r²SCAN run on TaCr8 (space group I4/mmm) finished: N(E) within ~0.2 eV of E_F = 0.556 states/eV per atom
PBEsol run on Hg4SSeTe2 (space group C2) finished: energy relative to the ordered I-42m structure = -10.17 meV per atom
r²SCAN run on NaCu2VS4 (space group P-42m) (remark: doubtful) finished: harmonic average of the effective mass of holes over crystal directions = 0.828 mₑ
PBEsol run on Nb2Fe3Co (space group P63/mmc) finished: a = 4.683 Å, lattice parameter c = 7.811 Å, mass density = 9.230 g/cm^3, average nearest-neighbor distance ⟨d_NN⟩ = 2.467 Å
PET-OMat-S (machine-learned potential) run on Fe5Ni6Ge (space group Immm) finished: isotropic shear modulus μ (Hill approximation) = 77.75 GPa, E_VRH = 200.9 GPa, VRH Poisson's ratio = 0.292, polycrystalline longitudinal sound velocity = 5.554 km s⁻¹, polycrystalline shear wave velocity = 3.010 km s⁻¹, Debye temperature Θ_D from the average sound velocity = 444.9 K
r²SCAN run on TaNb3P8 (space group P1), +3.6% biaxial strain in the (001) plane finished: longest Nb–neighbour distance in the first coordination sphere = 3.413 Å, out-of-plane strain normal to (001) = -2.490 %
RPA@r²SCAN run on Cu3GeO4 (space group I-42m) finished: ΔE_f = -1.00 eV atom⁻¹
MACE-MPA-0 (machine-learned potential) run on Ca3SiO (space group Pnma) finished: average volume per atom = 21.5 Å³ per atom; vs measured: volume 20.98 Å³/atom (diffraction)
r²SCAN+SOC run on LaFeSi (space group P4/nmm), +3% (100) biaxial strain, out-of-plane dimension fixed finished: N(E) within ~0.2 eV of E_F = 0.935 states/eV per atom, strain energy = 14.59 meV per atom, average in-plane stress (σ_xx + σ_yy)/2 (tensile > 0) = 3.560 GPa
PBEsol run on Nb6MoCo5 (space group Immm) finished: net magnetization = 0.64 Bohr magnetons per atom
PBEsol run on CrB-type NbB finished: N(E) within ~0.2 eV of E_F = 0.239 states/eV per atom, average v_F = 5.956 10⁵ m/s
PBEsol run on Fe3Co5Pd2 (space group P3m1) finished: average volume per atom = 11.7 Å³ per atom
PBEsol run on BaSbH (space group P1) (remark: doubtful) finished: harmonic average of the effective mass of holes over crystal directions = 0.540 mₑ
r²SCAN run on YGa3Al2N6 (space group C222) (remark: doubtful) finished: harmonic average of the effective mass of holes over crystal directions = 2.106 mₑ
SCAN run on ZrW3Si2 (space group Fmm2), on the lattice of ZrTa3Si2 finished: N(E) within ~0.2 eV of E_F = 0.782 states/eV per atom
WC run on Ti5Ta (space group P-62m), ε_[0001] = +2.4%, uniaxial finished: calculated energy band gap = 0.00 eV
r²SCAN run on Sc2TiNbGe2 (space group P-4m2), -1.5% biaxial strain parallel to (001) finished: average volume per atom = 18.4 Å³ per atom
HSE06 run on Cu2HgTiS4 (space group I-42m) finished: average electron effective mass = 0.64 mₑ
rVV10 run on C8H10ClNO (space group P-1) finished: isotropic shear modulus μ (Hill approximation) = 6.57 GPa, E_VRH = 17.54 GPa, VRH Poisson's ratio = 0.336
PBEsol run on Sn7Si2C3 (space group P3m1), at 2 GPa finished: average volume per atom = 19.9 Å³ per atom
mBJ run on CuHg2AlTe4 (space group Pmn21), ε_[100] = -3%, uniaxial finished: median of the energy distribution of optical transitions = 3.815 eV
PET-MAD-S 1.6+D3(BJ) (machine-learned potential) run on Sb2STe2 (space group P2/m), ε_[010] = +1%, uniaxial finished: average volume per atom = 30.1 Å³ per atom
SCAN run on Nb2MoWS10 (space group P-4m2) (remark: doubtful) finished: N(E) within ~0.4 eV of E_F = 0.368 states/eV per atom
Tersoff (force field) run on Ge5Si2 (space group R3m) finished: average volume per atom = 21.8 Å³ per atom